Calculated properties

Compound, Symmetry, System, Method, Remark, Calculated Eg [eV], observed
C4H16B5NO11, "P1, #1", biaxially strained by -1.5% in the (001) plane, r²SCAN+D3(BJ), -, 6.2, -
NdPd2Sn2, "I4/mmm, #139", uniaxial [100] strain of -1%, r2SCAN meta-GGA, -, 0.0, -
Mg2PbZnTe4, "Pm, #6", "+1.5% [100] uniaxial strain, lateral dimensions fixed", GW (G0W0@PBEsol), -, 1.2, -
NbIrPb, "F-43m, #216", -, r2SCAN meta-GGA, -, 1.0, -
Sc2ZrCo3, P4/mmm, -, r2SCAN meta-GGA, -, 0.0, -
SrCa3Ag4, P3m1, -, BLYP, -, 0.0, -
SrMg2As2O8, R-3, -, B1WC, -, 5.3, -
RuIn3, "P42/mnm, #136", "+1.5% biaxial strain in (110), no Poisson relaxation", HSE06 hybrid DFT, -, 0.6, -
vanadium oxide dichloride, "C2/m, #12", -, rev-vdW-DF2, doubtful: it relaxed to a cell whose proportions differ from the given one's by over 8%, 0.0, -
CsRbLiSb, P21/m, -, AM05, -, 0.9, -
InS, I4/mmm, -, SCAN, -, 0.3, "InS (Pnnm): band gap = 1.9 eV (single crystal, 300 K, optical measurements)"
TiMoS2Se2, "P3m1, #156", uniaxial [11-20] strain of +1.5%, rVV10, -, 0.0, -
Ru2CoNi4, Imm2, -, HSE06 hybrid DFT, -, 0.0, -
Sc10FeRu, "P-1, #2", -, HSE06 hybrid DFT, -, 0.0, -
n-butane (C4H10), -, biaxially strained by -2.4% in the (001) plane, SCAN0, -, 9.5, -
C2H6Cd, "P21/c, #14", -, HSE06+D3, -, 4.9, -